Computed values

Within PBEsol, Ga3AlN4 (Pm) (-3% biaxial strain in the (001) plane) is found to have a lattice constant a of 4.987 Å, a length of lattice vector b of 3.069 Å, a unit cell dimension c of 5.589 Å, a mass density of 5.672 g/cm³, an average distance from each atom to its closest neighbor of 1.894 Å and a minimum distance from Ga to its nearest neighbors of 1.912 Å.
AgAlSn$_{2}$O$_{6}$ (#123) was studied in MACE-MPA-0 (machine-learned potential), where its lowest optical phonon frequency at Γ (imaginary shown as negative) equals -349.4 cm^-1.
Within PBE, Cs$_{2}$Sn$_{4}$Cl$_{5}$Br$_{5}$ (#8) (-1.2% uniaxial deformation along [100]) is found to have a volume of 36 A^3/atom.
Within SevenNet-l3i5 (machine-learned potential), NbRu$_{2}$Ag (#225) is found to have a heat of formation of 0.1 eV per atom.
Within PBEsol, MgTiO$_{3}$ (#12) is found to have a compression modulus of 157 GPa. Measurements on MgTiO3 (R-3) find a bulk modulus of 161 GPa (single crystal, high-pressure single-crystal X-ray diffraction).
CrRuCN (R3m) was studied in PBE, where its N(E) within ~0.2 eV of E$_{F}$ equals 0.826 states/eV per atom, its average Fermi velocity equals 1.625 10⁵ m/s, its spin polarization ratio near the Fermi energy equals 52.17 % and its highest spin magnetic moment among all atomic sites equals 1.957 Bohr magnetons.
Within PBE, WMoN2 (P3m1) (+1.5% biaxial strain in the (0001) plane) is found to have a strain perpendicular to the (0001) plane of -0.941 %.
Within PBE, GeTiO$_{4}$ (#65) is found to have a computed band gap E$_{g}$ of 1.2 eV.
Within PBEsol, PtNiSi$_{2}$ (#31) (-1% uniaxial deformation along [010]) is found to have a maximum distance from Pt to its first-shell neighbors of 2.802 Å and a mean strain normal to the load axis of 0.369 %.
Pb2CaI6 (P3m1) was studied in LDA, where its reciprocal of the direction-averaged inverse hole effective mass equals 0.690 m_0.
Within HSE06@PBE, AlInSb$_{2}$ (#115) (+0.75% uniaxial deformation along [001]) is found to have a computed band gap E$_{g}$ of 1.3 eV.
MgSnSiO$_{5}$ (#38) (+1.6% uniaxial deformation along [001]) was studied in r2SCAN, where its lattice constant a equals 9.809 Å, its length of lattice vector b equals 3.669 Å, its unit cell dimension c equals 9.914 Å, its mass density equals 4.674 g/cm³, its average distance from each atom to its closest neighbor equals 1.869 Å and its minimum distance from Si to its nearest neighbors equals 1.689 Å.